DFT results

- Bi2O2Se (bismuth oxyselenide) (I4/mmm, No. 139), In incorporated on the Bi sublattice, site fraction 1/10: PBE0 calculated largest spacing between adjacent energy levels near the Fermi level 2.027 eV, calculated E_LUMO − E_HOMO 2.027 eV
- TeO3 (R-3c), Re substituting for Te, 1 in 8: GGA-PBEsol calculated largest spacing between adjacent energy levels near the Fermi level 1.492 eV, calculated E_LUMO − E_HOMO 0.000 eV; vs experiment: undoped TeO3 (VF3-type rhombohedral (phase I, beta-TeO3), R-3c): band gap 3.25 eV (powder)